Q: What does PBE+D3(BJ) give for InSbSe2Te in R3m?
A: The K0 is 36 GPa.

Task: estimate the MACE-MPA-0 (machine-learned potential) result for TiNbWN3 in Pm.
Answer: K0 347 GPa

Q: What does MACE-MPA-0 (machine-learned potential) give for ordered AgGaTe0.5Se1.5 in Fmm2?
A: The K0 is 42 GPa.

Q: What does PET-OMAD-S (machine-learned potential) give for CSi13 in R3?
A: The K0 is 98 GPa.

Q: What does PET-OMat-S (machine-learned potential) give for HfTi3AlN3 in P-6m2?
A: The K0 is 185 GPa.

Task: estimate the SevenNet-l3i5 (machine-learned potential) result for VMn2 in P63/mmc.
Answer: K0 243 GPa

Q: What does MACE-MPA-0 (machine-learned potential) give for half-Heusler ScNiSb?
A: The K0 is 120 GPa.

Q: What does vdW-DF2 give for ordered Mg0.5Cd0.5Se in P3m1?
A: The K0 is 40 GPa.

Q: What does MACE-MPA-0 (machine-learned potential) give for ordered W0.5Mo0.5N in Pmm2?
A: The K0 is 439 GPa.

Task: estimate the PET-OMAD-S (machine-learned potential) result for CsGeClI2 in Pmmm.
Answer: K0 21 GPa

Task: estimate the WC result for wurtzite BP.
Answer: K0 171 GPa
When BP (F-43m) is measured, the bulk modulus is 173 GPa.

Task: estimate the revPBE result for rock-salt NbC in Fm-3m.
Answer: K0 298 GPa
As measured, NbC (Fm-3m) has a bulk modulus of 281 GPa (powder, synchrotron X-ray diffraction in a diamond anvil cell to 38 GPa).

Q: What does DFT-PBE give for half-Heusler YAuSn?
A: The K0 is 81 GPa.

Task: estimate the MACE-MPA-0 (machine-learned potential) result for Fe3Co4Ni5 in P2/m.
Answer: K0 189 GPa

Q: What does PET-OMat-S (machine-learned potential) give for RuCoNi2Si8 in P2/m?
A: The K0 is 160 GPa.

Task: estimate the PET-OMAD-S (machine-learned potential) result for Ga3Al2BN6 in P3m1.
Answer: K0 202 GPa

Task: estimate the DFT-PBE result for Cd2HgSeTe2 in P3m1.
Answer: K0 38 GPa

Task: estimate the MACE-MPA-0 (machine-learned potential) result for IrCoSi2 in P2_1.
Answer: K0 268 GPa

Q: What does DFT-PBEsol give for MnCo3 in Pm-3m?
A: The K0 is 188 GPa.

Task: estimate the MACE-MPA-0 (machine-learned potential) result for Al4GeO8 in C2/m.
Answer: K0 170 GPa

Q: What does SevenNet-0 (machine-learned potential) give for CoPt2RuSi4 in Pm?
A: The K0 is 149 GPa.

Q: What does MACE-MPA-0 (machine-learned potential) give for Sc4InGaN6 in Pm?
A: The K0 is 185 GPa.

Task: estimate the DFT-r2SCAN result for cubic CaTiO3 in Pm-3m.
Answer: K0 195 GPa
In experiments on CaTiO3 (Pnma), the bulk modulus is 176 GPa.

Q: What does PBE+D3(BJ) give for BiNbBr8 in C2/m?
A: The K0 is 13 GPa.